[HSE06] stannite copper cadmium tin sulfide (space group I-42m, no. 121), Co_Sn, substituted fraction x = 1/4 (remark: doubtful: the moment doesn't fit the electron count, so bands are partly filled on this k-mesh): calculated width of the largest electronic gap close to EF = 1.056 eV, calculated HOMO-LUMO gap = 0.000 eV, total spin magnetic moment of the cell = 2.75 μ_B, largest atomic spin magnetic moment = 2.395 μ_B [experiment: undoped Cu2CdSnS4 (stannite, I-42m): band gap = 1.29 eV (direct)]
[HSE06] Cs5H4Br (space group C2/m), neutral Cs vacancy (next to 6 H), 30-atom cell: calculated width of the largest electronic gap close to EF = 3.703 eV, calculated HOMO-LUMO gap = 0.000 eV, total spin magnetic moment of the cell = 1 μ_B, largest atomic spin magnetic moment = 0.159 μ_B
[PBE0-1/3] cubic Hf3N4 (space group I-43d): calculated width of the largest electronic gap close to EF = 3.239 eV, calculated HOMO-LUMO gap = 3.239 eV [experiment: band gap = 1.8 eV (at an unstated temperature, by x-ray absorption and emission)]
[v2-sregTM] In5Ga3P8 (space group R3m), Al substituting for Ga (site 1 of 3), 16.7% Al: calculated width of the largest electronic gap close to EF = 0.909 eV, calculated HOMO-LUMO gap = 0.909 eV